DFT results

crystal; symmetry; system; theory; average volume per atom [A^3/atom]; experiment
La₂ScAlO₆; P4/mmm, tetragonal; at 2.5 gigapascals; PET-MAD-S 1.6 (machine-learned potential); 12; -
EuAlO₂Br; C2/m, monoclinic; -; PBE+U; 19; -
Si2GeO6; C222; -; revPBE; 15; -
B₂NSb; P3̄m1, trigonal; -; LDA; 12; -
Ni₃Cu₃Sn₂; R3m, rhombohedral; at 3 gigapascals; WC; 13; -
In₂Cd₃SnO₈; Cm, monoclinic; -; PBEsol; 14; -
RuCo₂NiSi₈; Pmmm, orthorhombic; -; r²SCAN; 13; -
wurtzite HgTe; P63mc; -; PET-OMAD-S (machine-learned potential); 35; HgTe (F-43m): volume = 33.85 Å³/atom (diffraction)
Sr₂SO₅; C2/m, monoclinic; -; MACE-MPA-0 (machine-learned potential); 16; -
PbCdTe₂; R3̄m, rhombohedral; under uniaxial strain of -1.2% in the [0001] direction; LDA; 29; -
barium copper tin selenide; Ama2, orthorhombic; (100) in-plane biaxial strain of -0.8%; PET-OMAD-S (machine-learned potential); 25; unstrained BaCu2SnSe4 (Ama2): volume = 26.37 Å³/atom (298 K, diffraction)
wurtzite GaN; P63mc; -3% biaxial strain in the (11-20) plane; PBEsol; 11; unstrained GaN (P63mc): volume = 11.52 Å³/atom (diffraction)